When the (100) surface of Sc2O3 in C2/m (22.6 Å film) is calculated with MACE-MPA-0 (machine-learned potential), the γ_surf is 1.0 J m⁻². We ran DFT (PBEsol) on the (11-20) surface of Fe2VN3 in P3m1 (6.0 Å film) and found that its γ_surf is 1.7 J m⁻². We ran rev-vdW-DF2 on a sheet of PbSnO2 in P4mm (1 layer) and found that its cleavage energy E_cl is 0.4 J m⁻². When the (100) face of Pd2LaGe2 in No. 139 (t_film = 4.3 Å) is calculated with DFT (r2SCAN), the density of states N(E) averaged over approximately E_F ± 0.2 eV is 0.684 states/eV per atom. We ran DFT (PBE) on 4H-zinc sulfide and found that its calculated E_g is 2.1 eV. As measured, ZnS (P63mc) has a band gap of 3.85 eV (4H). We ran DFT (PBE) on Ti3NbAl2C2 in P3m1 and found that its a-axis lattice constant is 3.069 Å and its c-axis lattice parameter is 13.85 Å. We ran WC on NiPt2Pd3Si2Ge in No. 6 (remark: doubtful: it includes the strain energy of another functional's geometry) and found that its alloy formation enthalpy from the Pm parent compounds Pd3Pt2NiGe3 and Pd3Pt2NiSi3 is -14.89 meV/atom. When a Ta substitutional on Zr (TaZr) in TiZr2N3 in No. 164 (site fraction 1/8) is calculated with r2SCAN+D3(BJ)+SOC, the density of states N(E) averaged over approximately E_F ± 0.4 eV is 0.340 states/eV per atom. We ran DFT (PBEsol) on the (110) face of rock salt chromium nitride (t_film = 7.2 Å) (remark: not the ground state; doubtful) and found that its E_vac − E_F is 4.7 eV. When an Ir substitutional on Ru (IrRu) in Al2NiRu in No. 123 (site fraction 1/8) is calculated with DFT (PBE), the ΔE_sub is -0.7 eV. We ran DFT (r2SCAN) on the (100) face of Ni2KSe2 in No. 139 (t_film = 3.9 Å) and found that its density of states N(E) averaged over approximately E_F ± 0.2 eV is 0.730 states/eV per atom. When TiNbO4 in Cmmm is calculated with DFT (PBE), the density of states N(E) averaged over approximately E_F ± 0.2 eV is 0.567 states/eV per atom. We ran WC on TiGeO4 in I41md and found that its calculated E_g is 1.3 eV. When the (001) surface of theta-Al2O3 in C2/m (16.4 Å film) is calculated with DFT (PBEsol), the γ_surf is 1.7 J m⁻². As measured, Al2O3 (phase not stated) has a mean surface energy of 0.905 J/m² (face). We ran optB88-vdW on a neutral S vacancy in a sheet of NbS2 (36-atom cell, S-rich) (remark: doubtful: it includes the strain energy of another functional's geometry) and found that its formation enthalpy is 2.2 eV. We ran vdW-DF-cx on CrAgSeTe in No. 160 and found that its magnetization M is 0.8 μB/atom. We ran DFT (r2SCAN) on In substituting for Ag in B11 TiAg in P4/nmm (12.5% In) and found that its a-axis lattice constant is 2.920 Å, its c-axis lattice parameter is 8.166 Å, its average distance from the dopant site to its 12 nearest neighbors is 2.949 Å and its ΔV_atom/V_atom is 1.581 %. We ran PBE+U on a neutral O vacancy (VO) (next to 6 Mg) in ordered Mg0.5Zn0.5O in No. 166 (supercell of 32 atoms) and found that its calculated largest E_g near the Fermi energy is 1.034 eV and its calculated ε(lowest unoccupied) − ε(highest occupied) is 0.164 eV. Measurements on Mg0.5Zn0.5O (alloy, P63mc) find a band gap of 4.5 eV (film). When CuCs2F6 in No. 225 is calculated with SCAN (remark: doubtful), the density of states N(E) averaged over approximately E_F ± 0.4 eV is 0.314 states/eV per atom and the spin polarization near the Fermi level is 97.78 %. When a freestanding sheet of SbInSeTe2 is calculated with hybrid DFT (HSE06) (remark: doubtful), the IP is 5.2 eV. We ran DFT (PBEsol) on a C substitutional on P (CP) (site 4 of 8) in ordered In0.5Ga0.25Al0.25P in No. 8 (12.5% C doping) and found that its calculated largest E_g near the Fermi energy is 0.950 eV and its calculated ε(lowest unoccupied) − ε(highest occupied) is 0.000 eV. Measurements on undoped In0.5Ga0.25Al0.25P (alloy, F-43m) find a band gap of 2.25 eV (disordered alloy, at direct-indirect crossover composition). When ordered Ga0.6Al0.4P in No. 8 is calculated with DFT-LDA, the a-axis lattice constant is 12.70 Å, the b-axis lattice constant is 3.830 Å, the c-axis lattice parameter is 9.379 Å, the density is 3.496 g/cm^3, the average nearest-neighbor distance ⟨d_NN⟩ is 2.341 Å and the ∠(a, c) of the conventional cell is 119.5 degrees. When a Sb substitutional on Te (SbTe) (next to 6 Sn) in PbSn3Te4 in No. 221 (site fraction 1/16) is calculated with DFT (PBE), the a-axis lattice constant is 6.432 Å, the average distance from the dopant site to its 6 nearest neighbors is 3.140 Å and the ΔV_atom/V_atom is -1.151 %. We ran PBE+D3(BJ) on ScSbSeTe2 in No. 160 and found that its enthalpy of formation is -0.8 eV per atom.